DFT results

According to rVV10, VMoSe2Te2 (#156) has a net magnetization of 0.15 Bohr magnetons per atom. At the GAM level, TiSe2 (#14) (remark: doubtful: the gap is so narrow that the bands may be crossed or inverted) shows a calculated direct gap Eg,dir of 0.103 eV. As measured, TiSe2 (P-3c1) has a band gap of 0.11 eV (film, 2 layers, 10 K, ARPES). According to PET-OMAD-S (machine-learned potential), Ti6As (#162) has a wavenumber of the lowest-lying optical phonon at the Brillouin zone centre (negative if imaginary) of 35.49 cm^-1. At the hybrid DFT (HSE06) level, Ga2InP2As (#119) (at 1.5 gigapascals) shows a calculated direct gap Eg,dir of 1.757 eV. According to PET-OMAD-S (machine-learned potential), GeSi3 (Pmmn) has an average volume per atom of 20.6 Å3/atom. At the DFT (r2SCAN) level, ReHfB2 (#38) shows a DOS near EF (about ±0.2 eV) of 0.400 states/eV per atom, a Fermi-surface average of vF of 4.680 10⁵ m/s, a Drude plasma energy ħω_p averaged over directions of 4.976 eV and a directionally averaged resistivity–mean free path product of 10.88 10⁻¹⁶ Ω m². According to MACE-MPA-0 (machine-learned potential), BiAl2SbO8 (#65) has an average volume per atom of 11.1 Å3/atom. According to HSE12s, NbO (#221) (+1% strain applied along the [111] axis) has an average volume per atom of 12.3 Å3/atom. In the lab, unstrained NbO (Pm-3m) shows a volume of 12.44 Å³/atom (diffraction). According to DFT-LDA, Ni2CuMgC (#123) has a formation energy per atom of -0.07 eV atom⁻¹. According to DFT (r2SCAN), Nb2CN (#36) has a cell parameter a of 5.723 Å, a unit-cell edge length b of 6.003 Å, a c lattice constant of 5.206 Å, a density of 7.866 g/cm³ and a nearest-neighbor distance averaged over all atoms of 2.238 Å. At the DFT (r2SCAN) level, MgAg5Ca (#119) shows a DOS near EF (about ±0.2 eV) of 0.375 states/eV per atom. According to PET-OMat-S (machine-learned potential), AuKS (#63) (remark: doubtful: it relaxed to a cell whose proportions differ from the given one's by over 8%) has an average volume per atom of 30.0 Å3/atom. Experiment gives AuKS (Cmcm) a volume of 26.89 Å³/atom (diffraction). According to PET-OMat-S (machine-learned potential), BaAg2AlSn (Imm2) has an average volume per atom of 26.1 Å3/atom. According to DFT (PBEsol), Mg5S4Te (R3m) has an orientationally averaged effective hole mass (harmonic average) of 0.443 m_e, a shear modulus (VRH average) of 15.80 GPa, a VRH-averaged elastic modulus E of 43.01 GPa, a C11 of 76.42 GPa and a C12 of 43.11 GPa. According to DFT (r2SCAN), NbSiP (P4/nmm) (+1.5% shear strain between [001] and [110]) has a wavenumber of the lowest-lying optical phonon at the Brillouin zone centre (negative if imaginary) of 113.8 cm^-1. According to DFT (PBEsol), In8Bi3P5 (I-4m2) (remark: doubtful; metallic, and in good metals electrons carry most of the heat; the lattice part leaves out scattering by electrons, so may be too high) has a Tr(κL)/3 at 300 K of 3.448 W/(m K) and a lattice thermal conductivity (κxx + κyy + κzz)/3 at 300 K with one isotope per element of 3.451 W/(m K).